C₅H₈Te₃ [C2/c, no. 15] (under 6 GPa) was studied in TASK, where its computed band gap equals 0.5 eV. Ag1 B1 Ge1 O4 [I4̄, no. 82] was studied in r²SCAN, where its computed band gap equals 2.2 eV. Au2 S4 Si1 Sr1 [I222, no. 23] was studied in HSE, where its computed band gap equals 2.0 eV. Sc2S3 [Fddd] (+1.6% uniaxial strain along [001], other dimensions held) was studied in LDA, where its computed band gap equals 0.9 eV. Measurements on unstrained Sc2S3 (Fddd) find a band gap of 2.53 eV (powder, diffuse reflection spectroscopy).